DFT results

Crystal  Symmetry  System  Theory  κ_ph [W/mK]  Isotopically pure lattice thermal conductivity [W/mK]  Lattice contribution to the thermal conductivity with 100 nm grains [W/mK]  Lattice contribution to the thermal diffusivity [mm²/s]  C_V per unit volume [MJ/(m³ K)]  Heat-capacity-weighted anharmonic linewidth-to-frequency ratio in percent  experimental value
Ca5In2Sb6  Pbam  at 300 K  r2SCAN+rVV10  1.4  1.4  1.1  1.0  1.33  2.1  thermal conductivity = 1.1 W/(m K) (polycrystal, 320 K, less the electrons' part)